{"formula": "PdRh4Pt3Ag4", "sg": "Cm, monoclinic", "xc": "MACE-MPA-0 (machine-learned potential)", "incompressibility [GPa]": 163}
{"formula": "L12 VPd3", "xc": "GGA-PBEsol", "remark": "not the ground state", "incompressibility [GPa]": 212, "lab value": "VPd3 (I4/mmm): bulk modulus 180.3 GPa (ultrasonic sound velocities at 10 MHz)"}
{"formula": "Sc2BiSe", "sg": "C2/m", "xc": "PET-MAD-S 1.6 (machine-learned potential)", "incompressibility [GPa]": 63}
{"formula": "CaRhP", "sg": "P213", "xc": "SevenNet-0 (machine-learned potential)", "incompressibility [GPa]": 90}
{"formula": "Pd2AgCuIn", "sg": "R3m", "xc": "PET-OMAD-S (machine-learned potential)", "incompressibility [GPa]": 131}
{"formula": "BaSrAl4S4Se4", "sg": "C222, orthorhombic", "xc": "r²SCAN", "incompressibility [GPa]": 35}
{"formula": "Al4AsP3", "sg": "Pm-3m, cubic", "xc": "GFN1-xTB (tight binding)", "incompressibility [GPa]": 90}
{"formula": "Fr2GeAs2", "sg": "Ibam, orthorhombic", "xc": "GGA-PBEsol", "incompressibility [GPa]": 17}
{"formula": "Cs2NaAs", "sg": "P63/mmc, hexagonal", "xc": "GGA-PBEsol", "remark": "doubtful: it relaxed to a cell whose proportions differ from the given one's by over 8%", "incompressibility [GPa]": 12}
{"formula": "Ti3Ni2", "sg": "P4/mmm, tetragonal", "xc": "GGA-PBEsol", "incompressibility [GPa]": 157}
{"formula": "Ag2In4AsPTe4", "sg": "C222, orthorhombic", "xc": "r²SCAN", "incompressibility [GPa]": 48}
{"formula": "Mn12SiGe3", "sg": "Pm-3m, cubic", "xc": "MACE-MPA-0 (machine-learned potential)", "incompressibility [GPa]": 131}
{"formula": "Y5AgS4", "sg": "C2/m, monoclinic", "xc": "PET-MAD-S 1.6 (machine-learned potential)", "incompressibility [GPa]": 81}
{"formula": "MnPt4Co2Ni2", "sg": "Immm, orthorhombic", "xc": "SevenNet-0 (machine-learned potential)", "incompressibility [GPa]": 201}
{"formula": "LaYCu2O4", "sg": "P-3m1, trigonal", "xc": "MACE-MPA-0 (machine-learned potential)", "incompressibility [GPa]": 110}
{"formula": "BiInSb2Te6", "sg": "Pm, monoclinic", "xc": "SevenNet-0+D3(BJ) (machine-learned potential)", "incompressibility [GPa]": 41}
{"formula": "Hf5ZrRu6", "sg": "Cmmm, orthorhombic", "xc": "PET-OMat-S (machine-learned potential)", "incompressibility [GPa]": 192}
{"formula": "Ag2Cu3Al2", "sg": "C2/m, monoclinic", "xc": "MACE-MPA-0 (machine-learned potential)", "incompressibility [GPa]": 108}
{"formula": "TiAlNb2C4", "sg": "C2/m", "xc": "GGA-PBEsol", "incompressibility [GPa]": 274}
{"formula": "HfZr2TiN2", "sg": "Amm2", "xc": "GGA-PBEsol", "incompressibility [GPa]": 197}
{"formula": "ZrTi2In5", "sg": "I4/mmm, tetragonal", "xc": "PET-OMat-S (machine-learned potential)", "incompressibility [GPa]": 80}
{"formula": "ScZrSe3", "sg": "P-6c2, hexagonal", "xc": "SevenNet-0 (machine-learned potential)", "incompressibility [GPa]": 29}
{"formula": "Cu4ZnHgGe2Se6Te2", "sg": "Amm2, orthorhombic", "xc": "PET-OMat-S (machine-learned potential)", "incompressibility [GPa]": 54}
{"formula": "Sr2Pd2Ag", "sg": "P4/mbm", "xc": "GGA-PBEsol", "incompressibility [GPa]": 55}
{"formula": "Sr2Ca2MgAg", "sg": "P-1, triclinic", "xc": "PET-OMat-S (machine-learned potential)", "incompressibility [GPa]": 19}
{"formula": "Pt4Pd5Zn", "sg": "Pmmm, orthorhombic", "xc": "PET-MAD-S 1.6 (machine-learned potential)", "incompressibility [GPa]": 186}
{"formula": "Ca2HfThBr12", "sg": "Pmm2, orthorhombic", "xc": "rVV10", "incompressibility [GPa]": 27}
{"formula": "Hf2Pt2InSb", "sg": "I-42d, tetragonal", "xc": "GGA-PBEsol", "incompressibility [GPa]": 150}
{"formula": "Y3RhPd2InSn2", "sg": "Amm2", "xc": "SevenNet-0 (machine-learned potential)", "remark": "doubtful: it relaxed to a cell whose proportions differ from the given one's by over 8%", "incompressibility [GPa]": 91}
{"formula": "HfTa2MoC4", "sg": "I-4m2, tetragonal", "xc": "HSE", "incompressibility [GPa]": 326}
{"formula": "SnGe3S2Se2", "sg": "R3m", "xc": "GGA-PBEsol", "incompressibility [GPa]": 49}
{"formula": "Ti2NbCN2", "sg": "I4/mmm, tetragonal", "xc": "PET-MAD-S 1.6 (machine-learned potential)", "incompressibility [GPa]": 261}